Computed values

Crystal & Space group & Case & Method & Remark & Result & experimental value \\
\hline
alpha-PbO2-type SnO2 & Pbcn & - & PET-OMat-S (machine-learned potential) & - & volume 12.4 Å³ per atom & SnO2 (P42/mnm): volume = 11.91 Å³/atom (diffraction) \\
Zn$_{4}$CdSe$_{3}$Te$_{2}$ & Cm & biaxially strained by -0.8% in the (001) plane & DFT (LDA) & doubtful & hole mass (harmonic mean over directions) 0.153 m_e & - \\
CoKCs$_{2}$C$_{6}$N$_{6}$ & Fm$\bar{3}$m & - & PET-OMat-S (machine-learned potential) & - & formation energy -0.24 eV per atom & - \\
Cu$_{7}$Co$_{2}$ & P$\bar{3}$1m & - & DFT (r2SCAN) & - & bulk modulus 171 GPa & - \\
Hf$_{2}$ZnMgIr$_{4}$ & I4/mmm & - & PET-MAD-S 1.6 (machine-learned potential) & - & lowest optical phonon at the zone centre (negative if imaginary) 71.17 cm⁻¹ & - \\
AgY$_{3}$O & P4/mbm & - & DFT (r2SCAN) & - & volume 21.3 Å³ per atom & - \\
Sn$_{3}$MgSr$_{2}$ & Cm & - & DFT-PBEsol & - & elastic Debye temperature 200.1 K & - \\
Sr$_{4}$OSe$_{3}$ & P4/mmm & - & DFT-PBEsol & - & formation energy -2.09 eV per atom & - \\
BiMn$_{2}$Na$_{3}$O$_{6}$ & C2 & biaxially strained by +0.75% in the (001) plane & DFT (r2SCAN) & doubtful & hole mass (harmonic mean over directions) 1.938 m_e & - \\
ZrHfSeO$_{5}$ & Pm & - & HSE06+D3 & - & volume 13.4 Å³ per atom & - \\
In2Al5P5Sb2 & R3m & +3% uniaxial strain along [11-20], other dimensions held & hybrid DFT (HSE06) & - & calculated band gap 0.85 eV & - \\
ZnMo & I4/mmm & biaxially strained by +2% in the (100) plane & WC & - & density of states within about 0.2 eV of the Fermi level 0.391 states/eV per atom & - \\